DFT results

With GW (G₀W₀@PBE), we obtain for ordered In₀.₅Al₀.₅P (space group P4̄m2) (+2% [001] uniaxial strain) a theoretical min. direct gap of 2.415 eV. Experiment gives In0.5Al0.5P (zincblende random alloy, F-43m) a smallest direct gap of 2.6 eV (film, low-temperature optical absorption). Calculations on NaLiZrF6 (space group P312) with hybrid DFT (HSE06) yield a theoretical min. direct gap of 9.188 eV. Calculations on MoF₆ (space group P3̄1m) (constrained to the ReF₆ lattice) with HSE06+D3(BJ) yield a theoretical min. direct gap of 5.824 eV. With hybrid DFT (HSE06), we obtain for Sr₂TeSe₂ (space group I4/mmm) (1 GPa) a theoretical min. direct gap of 2.223 eV and an orientationally averaged effective hole mass (harmonic average) of 0.547 m₀. Calculations on VOBr3 (space group Aem2) with HSE06+D3(BJ) yield a theoretical min. direct gap of 3.079 eV. With DFT (r2SCAN), we obtain for La₂MoO₆ (space group I4̄2m) (12 GPa) a theoretical min. direct gap of 3.927 eV. Experiment gives La2MoO6 (I-42m) at ambient pressure a band gap of 3.65 eV (powder, absorption edge from reflection spectrum). Calculations on InGeTe₃ (space group P3̄1m) (-0.5% (0001) biaxial strain) with hybrid DFT (HSE06) yield a theoretical min. direct gap of 1.127 eV. With B3LYP, we obtain for ordered Ga₀.₂Al₀.₈As₀.₂Sb₀.₈ (space group Imm2) a theoretical min. direct gap of 1.660 eV. With HSEsol, we obtain for C₄H₆O₂ (space group Fdd2) a theoretical min. direct gap of 6.333 eV. With DD-PBE0, we obtain for Ba3GeS4 (space group P4/mmm) (on the lattice of Ba3SnS4) a theoretical min. direct gap of 1.999 eV. Calculations on BiPO₄ (space group I4₁/a) with r2SCANh yield a theoretical min. direct gap of 5.049 eV. Calculations on ordered Ge₀.₅Si₀.₅O₂ (space group F4̄3m) with hybrid DFT (HSE06) yield a theoretical min. direct gap of 6.315 eV. Calculations on SrPtO3 (space group P6322) with M06-HF yield a theoretical min. direct gap of 10.84 eV. With CAM-B3LYP, we obtain for C₂H₆Cd (space group P2₁/c) a theoretical min. direct gap of 7.943 eV. Calculations on Bi₂Si₃Se₉ (space group P6₃/m) with PBEsol+D3(BJ) yield a theoretical min. direct gap of 1.262 eV. With PBEsol+D3(BJ), we obtain for CO₂ (space group Pnma) a theoretical min. direct gap of 6.683 eV. Calculations on Ba₂GeS₃ (space group C2/c) (constrained to the Sr₂GeS₃ lattice) with HSE03 yield a theoretical min. direct gap of 2.432 eV and a median energy of optical excitations of 5.492 eV. Calculations on Sr₅Bi₂OSe (space group P4/mmm) with hybrid DFT (HSE06) yield a theoretical min. direct gap of 1.444 eV, a VRH shear modulus G of 27.26 GPa, a VRH-averaged elastic modulus E of 66.82 GPa, an elastic constant C11 of 82.09 GPa, an elastic constant C12 of 19.10 GPa and an elastic constant C13 of 20.98 GPa. Calculations on KGaSe₂ (space group I4̄2d) with hybrid DFT (HSE06) yield a theoretical min. direct gap of 2.785 eV and an orientationally averaged effective hole mass (harmonic average) of 0.629 m₀. With HSE06+D3, we obtain for YSCl (space group Pmmn) a theoretical min. direct gap of 3.959 eV. Calculations on LaTaN₂O (space group Fmmm) (+0.75% (001) biaxial strain) with PBE0 yield a theoretical min. direct gap of 2.275 eV. Measurements on unstrained LaTaN2O (alloy, Imma) find a band gap of 2.0 eV (optical measurement). Calculations on GaSF (space group P3m1) (2 GPa) with AK13 yield a theoretical min. direct gap of 4.685 eV. Calculations on C6H4F4Br2P2 (space group P-1) (at 3 GPa) with RS-DDH yield a theoretical min. direct gap of 4.715 eV. Calculations on C₁₆H₂Br₂F₁₀N₄ (space group P1̄) with HISS yield a theoretical min. direct gap of 3.285 eV and an orientationally averaged effective hole mass (harmonic average) of 3.225 m₀.